formula; symmetry; system; functional; remark; result; lab value
Zr3TiO8; I-42m; -; r2SCAN; -; "mean high-frequency relative permittivity 5.278; orientationally averaged refractive index in the long-wavelength limit 2.297; signed birefringence (n_ε − n_ω) -0.132"; -
Ga₅AlP₆ (gallium aluminum phosphide); P3m1; +1% biaxial strain in the (0001) plane, other dimensions held; PBE; doubtful; mean high-frequency relative permittivity 10.11; -
α-CaF₂; -; +2% biaxial strain in the (001) plane; PBEsol; -; "mean high-frequency relative permittivity 2.264; orientationally averaged refractive index in the long-wavelength limit 1.505; signed birefringence (n_ε − n_ω) -0.010"; "CaF2 (Fm-3m): size of the birefringence 0.0025 (evaporated film, from columnar microstructure, optic axis normal to film); unstrained CaF2 (Fm-3m): electronic permittivity 2.036 (extrapolated from visible refractive index, refractive index dispersion), refractive index 1.434 (at 589 nm)"
rocksalt MgO; -; -; PBEsol; -; mean high-frequency relative permittivity 3.246; electronic permittivity 3.01 (single crystal, two-oscillator Lorentz fit, IR reflectance dispersion analysis)
Hg₂ZnTe₃ (mercury zinc telluride); C2; +1% uniaxial strain along [100], other dimensions held; PBE; doubtful; "mean high-frequency relative permittivity 12.96; orientationally averaged refractive index in the long-wavelength limit 3.601"; -
Sn₂SiGeO₈; Immm; +2% biaxial strain in the (001) plane; PBE; doubtful; "mean high-frequency relative permittivity 4.839; orientationally averaged refractive index in the long-wavelength limit 2.200"; -
tetragonal CaTiO₃; I4/mcm; on the lattice of SrTiO3; LDA; -; "mean high-frequency relative permittivity 6.472; orientationally averaged refractive index in the long-wavelength limit 2.544; signed birefringence (n_ε − n_ω) 0.035"; "unstrained CaTiO3 (Pnma): electronic permittivity 6 (from n squared); unstrained CaTiO3 (perovskite, Pnma): refractive index 2.34 (at 589 nm); unstrained CaTiO3 (perovskite, orthorhombic, Pnma): size of the birefringence 0.002 (single crystal, at 589 nm)"
ScAgI₄ (scandium silver iodide); P2/m; -; PBE+D3(BJ); doubtful; "mean high-frequency relative permittivity 6.133; orientationally averaged refractive index in the long-wavelength limit 2.477"; -
MgS₂ (magnesium sulfide); R3̄m; +1.5% shear strain between [0001] and [1-100]; PBEsol; doubtful; "mean high-frequency relative permittivity 6.276; orientationally averaged refractive index in the long-wavelength limit 2.505"; -
LiNaClBr; R3m; -1.5% biaxial strain in the (0001) plane; r2SCAN; -; mean high-frequency relative permittivity 2.767; -
MgZnO2; R-3m; +2% biaxial strain in the (0001) plane; LDA; -; "mean high-frequency relative permittivity 4.257; orientationally averaged refractive index in the long-wavelength limit 2.063; signed birefringence (n_ε − n_ω) -0.032"; -
rocksalt RbI; -; -; PBE; -; "mean high-frequency relative permittivity 2.715; orientationally averaged refractive index in the long-wavelength limit 1.648; signed birefringence (n_ε − n_ω) 0.000"; electronic permittivity 2.63 (NaCl type), refractive index 1.6474 (at 589.3 nm)
Cu₂InGaO₄ (copper indium gallium oxide); P3̄m1; -; PBEsol; doubtful; "mean high-frequency relative permittivity 5.724; orientationally averaged refractive index in the long-wavelength limit 2.393"; -
Ca₂H₃AsO₆; P6̄2m; -; PBEsol+D3(BJ)-ATM; doubtful; "mean high-frequency relative permittivity 3.953; orientationally averaged refractive index in the long-wavelength limit 1.988"; -
10H-SiC; P3m1; +2.4% biaxial strain in the (0001) plane; r2SCAN; -; mean high-frequency relative permittivity 6.733; unstrained SiC (F-43m): electronic permittivity 6.52
Cd₂Cl₃Br; P6̄m2; -; PBE; doubtful; mean high-frequency relative permittivity 3.641; -
NaNO₂; Imm2; -; PBE; -; "mean high-frequency relative permittivity 2.261; orientationally averaged refractive index in the long-wavelength limit 1.504"; refractive index 1.347 (single crystal, at 546 nm, least principal value)
wurtzite ZnSe; -; -; PBE; doubtful; mean high-frequency relative permittivity 7.214; ZnSe (zincblende, F-43m): electronic permittivity 6.1
wurtzite ZnO; -; -; PBE; doubtful; mean high-frequency relative permittivity 5.636; electronic permittivity 3.73 (wurtzite, 300 K, square of refractive index)
InBN₂; R3m; -; PBEsol; doubtful; mean high-frequency relative permittivity 8.041; -
Al₂AsSb; P4̄m2; -; PBE; doubtful; "mean high-frequency relative permittivity 11.56; orientationally averaged refractive index in the long-wavelength limit 3.400"; -
Al₄Sb₃P; P4̄3m; -; PBEsol; doubtful; mean high-frequency relative permittivity 11.41; -
MgZn3O4; P3m1; -; PBEsol; doubtful; "mean high-frequency relative permittivity 4.440; orientationally averaged refractive index in the long-wavelength limit 2.107"; -
NaCl-type NaI; -; -; PBE+D3; -; "mean high-frequency relative permittivity 3.430; orientationally averaged refractive index in the long-wavelength limit 1.852; signed birefringence (n_ε − n_ω) 0.000"; electronic permittivity 2.91 (NaCl structure, square of refractive index), refractive index 1.775 (Tl-activated)
AlGaPAs; Pmc2₁; at 1.5 GPa; PBEsol; doubtful; "mean high-frequency relative permittivity 10.16; orientationally averaged refractive index in the long-wavelength limit 3.188"; -
Ca4Bi2O; I4/mmm; -; PBE; doubtful; "mean high-frequency relative permittivity 11.41; orientationally averaged refractive index in the long-wavelength limit 3.378"; -
CuAu-ordered GaAlAs₂; P4̄m2; -; PBE; doubtful; "mean high-frequency relative permittivity 12.10; orientationally averaged refractive index in the long-wavelength limit 3.479"; -
SrTiO₃ (strontium titanium oxide); Amm2; -; PBE; -; "mean high-frequency relative permittivity 6.099; orientationally averaged refractive index in the long-wavelength limit 2.470"; "SrTiO3 (Pm-3m): refractive index 2.4028 (at 600 nm); SrTiO3 (perovskite, Pm-3m): electronic permittivity 5.2"
PbBr₂ (lead bromide); P4₂/mnm; +1% biaxial strain in the (001) plane; PBE; -; "mean high-frequency relative permittivity 5.045; orientationally averaged refractive index in the long-wavelength limit 2.246"; unstrained PbBr2 (Pnma): refractive index 2.53 (white light)
BaNaAgSnSe4; C2; -; PBE; doubtful; "mean high-frequency relative permittivity 6.819; orientationally averaged refractive index in the long-wavelength limit 2.611"; -
CsI; Fm-3m; -; LDA; -; "mean high-frequency relative permittivity 3.043; orientationally averaged refractive index in the long-wavelength limit 1.744; signed birefringence (n_ε − n_ω) 0.000"; "CsI (CsCl type, Pm-3m): electronic permittivity 3.09; CsI (Pm-3m): refractive index 1.84 (emission peak 420 nm)"
hexagonal Y₂O₃; P3̄m1; +4.5% shear strain between [11-20] and [0001]; LDA; -; mean high-frequency relative permittivity 4.485; unstrained Y2O3 (Ia-3): electronic permittivity 3.7 (square of refractive index)